{"compound": "NiRuAl2", "space_group": "#123", "method": "DFT (LDA)", "lowest zone-center optical phonon frequency (negative if imaginary) [cm^-1]": 173.8}
{"compound": "GaAs", "system": "(111) plane strained biaxially by -1.5%", "method": "PET-OMat-S (machine-learned potential)", "energy relative to the unstrained structure [meV per atom]": 4.694, "⟨σ∥⟩ (tension positive) [GPa]": -2.191}
{"compound": "hcp La", "space_group": "P63/mmc", "system": "-2.25% biaxial strain in the (10-10) plane, other dimensions held", "method": "DFT-r2SCAN", "remark": "doubtful", "avg. Fermi velocity vF [10⁵ m/s]": 3.283}
{"compound": "B2 ScCu", "space_group": "Pm-3m", "system": "on the lattice of ScPt", "method": "DFT-r2SCAN", "remark": "doubtful", "avg. Fermi velocity vF [10⁵ m/s]": 5.286}
{"compound": "C", "space_group": "#166", "system": "(0001) plane strained biaxially by -3%", "method": "rev-vdW-DF2", "lattice strain perpendicular to the (0001) planes [%]": -0.787}
{"compound": "AgAl3", "space_group": "#194", "method": "DFT-r2SCAN", "calculated Eg [eV]": 0.0}
{"compound": "ordered Zr0.5Ti0.5C", "space_group": "#123", "method": "DFT-PBEsol", "bulk modulus [GPa]": 243}
{"compound": "full-Heusler LiPd2Ge", "system": "-1% uniaxial deformation along [001]", "method": "DFT-PBEsol", "density [g/cc]": 9.043, "mean nearest-neighbour distance [Å]": 2.593, "shortest Ge nearest-neighbour distance [Å]": 2.593, "maximum first-shell Ge–neighbour separation r_max [Å]": 2.593, "strain averaged over the two transverse directions [%]": 0.522}
{"compound": "cubic TiC", "method": "AM05", "V/N [Å³ per atom]": 10, "measured": "volume = 10.13 Å³/atom (diffraction)"}
{"compound": "HfMoSi4", "space_group": "#123", "method": "MACE-MPA-0 (machine-learned potential)", "enthalpy of formation [eV atom⁻¹]": -0.5}
{"compound": "B3 BeSe", "system": "6 GPa", "method": "DFT-PBE", "calculated direct gap Eg,dir [eV]": 4.729, "measured": "BeSe (zincblende, F-43m) at ambient pressure: smallest direct gap = 5.5 eV (direct gap at zone centre)"}
{"compound": "YPb3", "space_group": "Pm-3m", "method": "DFT-PBEsol", "Voigt–Reuss–Hill shear modulus [GPa]": 12.83, "E_VRH [GPa]": 35.79, "stiffness matrix element C11 [GPa]": 63.63, "stiffness matrix element C12 [GPa]": 53.03, "stiffness matrix element C44 [GPa]": 22.85, "ν_VRH": 0.395}
{"compound": "D022 VAl3", "system": "+3% uniaxial deformation along [110]", "method": "DFT-PBE", "avg. Fermi velocity vF [10⁵ m/s]": 2.064}
{"compound": "InAl2P2N", "space_group": "#119", "method": "DFT-PBEsol", "enthalpy of formation [eV atom⁻¹]": -0.5}
{"compound": "CaO", "method": "DFT (LDA)", "V/N [Å³ per atom]": 13, "measured": "volume = 13.95 Å³/atom (298 K, diffraction)"}
{"compound": "Li3AgBr4", "space_group": "#221", "method": "r2SCAN+D3(BJ)", "electron effective mass m* [m_0]": 0.28}
{"compound": "KO3Br", "space_group": "#160", "system": "(0001) plane strained biaxially by +2.4%", "method": "DFT-r2SCAN", "energy relative to the unstrained structure [meV per atom]": 2.385, "⟨σ∥⟩ (tension positive) [GPa]": 1.002}
{"compound": "CaAlSiH", "space_group": "P3m1", "system": "-2% biaxial strain in the (0001) plane", "method": "DFT-PBEsol", "V/N [Å³ per atom]": 16}
{"compound": "ThCr2Si2-type LaCo2Si2", "space_group": "I4/mmm", "method": "optB88-vdW", "V/N [Å³ per atom]": 16, "measured": "volume = 16.27 Å³/atom (diffraction)"}
{"compound": "ordered Ga0.25Al0.75Sb", "space_group": "#115", "method": "PET-OMAD-S (machine-learned potential)", "remark": "without LO-TO splitting", "highest phonon wavenumber at q = 0 (without LO–TO splitting) [cm^-1]": 337}
{"compound": "Mo3Au", "space_group": "#225", "method": "DFT-PBEsol", "average DOS within approximately ±0.4 eV of the Fermi level [states/eV per atom]": 1.152, "highest Γ-point phonon frequency of the simulation cell [cm^-1]": 156.9}
{"compound": "β-Sn", "system": "biaxially strained by +2.4% in the (001) plane, cell otherwise fixed", "method": "WC", "average DOS within approximately ±0.2 eV of the Fermi level [states/eV per atom]": 0.508, "avg. Fermi velocity vF [10⁵ m/s]": 12.60, "direction-averaged ωp [eV]": 8.916, "ħω_p,ab [eV]": 9.229, "free-carrier plasma energy in the c direction [eV]": 8.255, "direction-averaged ρλ [10⁻¹⁶ Ω m²]": 8.428}
{"compound": "hexagonal La2O3", "space_group": "P-3m1", "method": "WC", "calculated direct gap Eg,dir [eV]": 3.885, "measured": "La2O3 (C-form, Ia-3): optical gap = 5.6 eV (film, onset of strong absorption, UV absorption edge)"}
{"compound": "wurtzite InP", "space_group": "#186", "method": "AM05", "hole conductivity effective mass (directional harmonic mean) [m_0]": 0.151, "measured": "InP (P63mc): hole mass = 0.81 m_e (nanostructure, along c, magneto-photoluminescence up to 29 T)"}
{"compound": "TaMoN", "space_group": "#160", "method": "DFT-r2SCAN", "remark": "without LO-TO splitting", "highest phonon wavenumber at q = 0 (without LO–TO splitting) [cm^-1]": 622}
{"compound": "NiMo", "space_group": "#221", "method": "EAM (force field)", "remark": "doubtful: the cell is unstable against strain in DFT", "Voigt–Reuss–Hill shear modulus [GPa]": 83.98, "E_VRH [GPa]": 218.9, "stiffness matrix element C11 [GPa]": 268.4, "stiffness matrix element C12 [GPa]": 144.2, "stiffness matrix element C44 [GPa]": 102.8, "ν_VRH": 0.303}
{"compound": "B2 RuAl", "space_group": "Pm-3m", "method": "DFT-PBE", "remark": "without LO-TO splitting", "highest phonon wavenumber at q = 0 (without LO–TO splitting) [cm^-1]": 309}
{"compound": "GaB2N2P", "space_group": "#119", "system": "(001) plane strained biaxially by +1.2%", "method": "DFT-PBEsol", "electron effective mass m* [m_0]": 0.41}
{"compound": "TaVC2", "space_group": "#164", "method": "DFT-PBEsol", "remark": "without LO-TO splitting", "highest phonon wavenumber at q = 0 (without LO–TO splitting) [cm^-1]": 658}
{"compound": "CsAu3Se2", "space_group": "P-3m1", "method": "DFT-PBEsol", "calculated direct gap Eg,dir [eV]": 1.857}
{"compound": "LiZnP", "space_group": "F-43m", "system": "at 8 GPa", "method": "DFT-HSE06", "calculated direct gap Eg,dir [eV]": 3.193}
{"compound": "antifluorite Na2S", "space_group": "#225", "system": "(001) plane strained biaxially by -2%", "method": "DFT-PBEsol", "vL (polycrystal) [km s⁻¹]": 5.496, "S-wave velocity of the polycrystalline material [km s⁻¹]": 3.120, "ΘD (elastic) [K]": 367.4}